DFT results

According to MACE-MPA-0 (machine-learned potential), CdIn4As4Te in R3m has a cell volume per atom of 31.0 Å³ per atom.
At the GFN1-xTB (tight binding) level, trigonal WZrS3Se in No. 156 ((0001)-plane biaxial strain: +1.2%) (remark: doubtful: it relaxed to a cell whose proportions differ from the given one's by over 8%) shows a cell volume per atom of 19.8 Å³ per atom.
According to WC, rhombohedral Cs2SnBr3I3 in No. 160 has a cell volume per atom of 39.2 Å³ per atom.
According to PBE, Sc5InN6 in P2/m (-2% uniaxial strain along [010]) has a cell volume per atom of 11.6 Å³ per atom.
According to PBEsol, Sc2TaVO8 in I-4 (+1.5% biaxial strain in the (001) plane) has a cell volume per atom of 10.7 Å³ per atom.
At the MACE-MPA-0 (machine-learned potential) level, MgCd4O5 in R3m shows a cell volume per atom of 16.1 Å³ per atom.
According to PET-OMat-S (machine-learned potential), zinc blende CdS has a cell volume per atom of 26.1 Å³ per atom. When it is measured, the volume is 24.81 Å³/atom (diffraction).
At the PBEsol level, trigonal Cd3SSeTe in No. 156 shows a cell volume per atom of 28.7 Å³ per atom.
According to PBE+D3(BJ), monoclinic Sc2Sb2SeTe5 in No. 6 has a cell volume per atom of 29.1 Å³ per atom.
According to rev-vdW-DF2, 1T-CoTe2 has a cell volume per atom of 22.4 Å³ per atom. When CoTe2 (Pnnm) is measured, the volume is 21.60 Å³/atom (diffraction).
According to vdW-DF-cx, orthorhombic CdZnSnO4 in No. 51 ((001)-plane biaxial strain: -0.8%) has a cell volume per atom of 13.1 Å³ per atom.
At the AM05 level, hexagonal Sc2CO in No. 187 shows a cell volume per atom of 13.8 Å³ per atom.
At the r²SCAN level, rhombohedral SnSi7C8 in No. 160 shows a cell volume per atom of 11.0 Å³ per atom.
According to vdW-DF-C09, PtGe in F-43m (at 4 GPa) has a cell volume per atom of 21.0 Å³ per atom. Measurements on PtGe (Pnma) at ambient pressure find a volume of 16.14 Å³/atom (diffraction).
At the PET-MAD-S 1.6 (machine-learned potential) level, fluorite-type CuAl2 in No. 225 shows a cell volume per atom of 15.9 Å³ per atom. In experiments on CuAl2 (I4/mcm), the volume is 14.96 Å³/atom (diffraction).
According to PBE, PdPtTe2 in P-3m1 has a cell volume per atom of 22.2 Å³ per atom.
At the PBEsol level, trigonal CdHgSTe in No. 156 shows a cell volume per atom of 29.7 Å³ per atom.
According to MACE-MPA-0 (machine-learned potential), orthorhombic Pt2Fe3 in No. 71 has a cell volume per atom of 13.7 Å³ per atom.
According to PBE, cubic Sr2CaMoO6 in No. 225 (under 4.5 GPa) has a cell volume per atom of 13.9 Å³ per atom. As measured, Sr2CaMoO6 (P21/c) at ambient pressure has a volume of 13.79 Å³/atom (diffraction).
According to PET-MAD-S 1.6 (machine-learned potential), tetragonal PbTiO3 in P4mm has a cell volume per atom of 13.1 Å³ per atom. As measured, it has a volume of 12.63 Å³/atom (diffraction).
According to PBEsol, rhombohedral Co2Ni3Si10 in No. 166 ((0001)-plane biaxial strain: +0.8%) has a cell volume per atom of 12.9 Å³ per atom.
At the PBE level, monoclinic PdRuSi2 in No. 11 shows a cell volume per atom of 14.3 Å³ per atom.
According to PBEsol, pyrochlore Cd2Ru2O7 has a cell volume per atom of 11.7 Å³ per atom.
At the PW91 level, tetragonal InGaAl2N4 in No. 111 shows a cell volume per atom of 12.1 Å³ per atom.
At the PBEsol level, rhombohedral Bi2MnFeO6 in No. 146 ((0001)-plane biaxial strain: -3%) shows a cell volume per atom of 11.4 Å³ per atom.
At the PBEsol level, tetragonal Sr2RhO4 in No. 139 (under 10 GPa) shows a cell volume per atom of 12.6 Å³ per atom.
At the LDA level, zinc blende SnGe shows a cell volume per atom of 28.3 Å³ per atom.
According to rev-vdW-DF2, hexagonal WMoS4 in No. 187 has a cell volume per atom of 17.9 Å³ per atom.
According to SevenNet-l3i5 (machine-learned potential), monoclinic TaAsO in No. 12 has a cell volume per atom of 20.2 Å³ per atom.
At the PBE level, monoclinic Sn2Ge3Si3 in No. 8 shows a cell volume per atom of 25.3 Å³ per atom.
At the PET-MAD-S 1.6 (machine-learned potential) level, Al4PAs3 in Pmm2 (+2% biaxial strain in the (001) plane) shows a cell volume per atom of 22.8 Å³ per atom.
According to CHGNet 0.3.0 (machine-learned potential), rhombohedral Ru2Co2NiSi10 in No. 160 ((0001)-plane biaxial strain: +2%) has a cell volume per atom of 14.1 Å³ per atom.